First-principles data

PBEsol predicts that a nanosheet of ordered WSe$_{1.5}$Te$_{0.5}$ (in-plane uniaxial ε = +2.25%, ⊥ shortest lattice translation) (remark: doubtful) has an ionization potential of 5.26 eV.
PET-OMat-S (machine-learned potential) predicts that Pb2SeTe [P4/mmm] (at 1.5 GPa) has an elastic constant C44 of 10.89 GPa, a Poisson's ratio (Hill average) of 0.306, a longitudinal speed of sound in a polycrystal of 3.098 km/s, a transverse speed of sound in a polycrystal of 1.639 km/s and an elastic Debye temperature of 172.2 K.
PBE+D3 predicts that CsRbH2 [R-3m] has a calculated smallest direct gap of 2.534 eV.
rev-vdW-DF2 gives WTi$_3$Se$_3$Te$_5$ [P3m1, no. 156] (at the lattice parameters of WMo$_3$Se$_3$Te$_5$) a mean distance to the nearest neighbour of 2.663 Å and a mean distance from the Ti site to its 6 nearest neighbours of 2.659 Å.
HSE06@PBE predicts that Ge$_2$CO$_6$ [C222, no. 21] has a calculated band gap of 5.48 eV.
PBE gives Cd2InN [Cmcm] a lattice constant a of 3.547 Å, a lattice constant b of 21.55 Å, a lattice constant c of 4.355 Å, a density of 7.057 g/cm³ and a mean distance to the nearest neighbour of 2.474 Å.
PBEsol gives HfZr$_2$SnO$_8$ [C222, no. 21] a volume of 14.0 Å³ per atom.
PBE gives FeCoB2 [P21/m] (-1.5% uniaxial strain along [010]) a volume of 7.8 Å³ per atom.
PBEsol gives L21 LuCu$_2$In (P = 5 GPa) a volume of 16.1 Å³ per atom. As measured, LuCu2In (Fm-3m) at ambient pressure has a volume of 17.24 Å³/atom (diffraction).
PBEsol gives a nanosheet of Ta$_2$PdS$_6$ a density of states within about 0.2 eV of the Fermi level of 0.158 states/eV per atom.
PBEsol predicts that GeSb$_2$O$_6$ [P$\bar{3}$1m, no. 162] has a density of 5.805 g/cm³, a mean distance to the nearest neighbour of 2.048 Å, a lattice constant a of 5.290 Å, a lattice constant c of 4.864 Å and a mean distance from the Ge site to its 6 nearest neighbours of 2.348 Å.
GFN1-xTB (tight binding) predicts that ordered Ge$_{0.375}$Si$_{0.625}$ [Pmm2, no. 25] ((001)-plane biaxial strain: +3%, cell clamped out of plane) (remark: without LO-TO splitting) has a highest zone-center phonon frequency of 385 cm⁻¹.
PBEsol predicts that PbFe$_2$TiO$_6$ [R3, no. 146] (at the lattice parameters of BaFe$_2$TiO$_6$) (remark: doubtful) has a mean electron effective mass of 5.44 electron masses.
PBEsol predicts that GaB$_2$N$_2$P [P3m1, no. 156] (P = 12 GPa) has a hole mass (harmonic mean over directions) of 0.369 m_e.
PBEsol gives Mg$_4$MnO$_5$ [I4/mmm, no. 139] ((001)-plane biaxial strain: +2%, cell clamped out of plane) a net magnetic moment of 0.48 μB per atom.
r2SCAN+rVV10 gives NbMoSSe3 [P3m1] a density of states within about 0.2 eV of the Fermi level of 0.441 states/eV per atom.
r2SCAN0 gives LiBiO$_3$ (lithium bismuthate) [R$\bar{3}$, no. 148] a calculated smallest direct gap of 3.839 eV. In the lab, LiBiO3 (Pccn) shows an optical gap of 1.63 eV (diffuse reflectance).
EAM (force field) gives CoAg$_2$Cu [Pmm2, no. 25] a shear modulus (Hill average) of 33.84 GPa, a Young's modulus (Hill average) of 93.26 GPa, a Poisson's ratio (Hill average) of 0.378, a longitudinal speed of sound in a polycrystal of 4.234 km/s, a transverse speed of sound in a polycrystal of 1.875 km/s and an elastic Debye temperature of 257.8 K.
HSE06@PBE gives rock-salt PbTe [Fm-3m] (at 0.5 GPa) a calculated band gap of 0.97 eV. Measurements on PbTe (rock salt, Fm-3m) at ambient pressure find a band gap of 0.19 eV (4 K, earlier experiment).
MACE-MPA-0 (machine-learned potential) predicts that MnCo2 [P-3m1] has a formation energy of 0.05 eV per atom.
PET-OMat-S (machine-learned potential) gives TlRbH$_2$ [P4/mmm, no. 123] (remark: without LO-TO splitting) a highest zone-center phonon frequency of 693 cm⁻¹.
PET-OMat-S (machine-learned potential) gives Fe$_3$Co$_5$B$_4$ [Amm2, no. 38] a bulk modulus of 242 GPa.
r²SCAN predicts that ordered Mg$_{0.5}$Cd$_{0.5}$Te [P4/mmm, no. 123] has a volume of 27.4 Å³ per atom.
LDA predicts that ScInAl2O6 [R3] has a calculated band gap of 3.43 eV.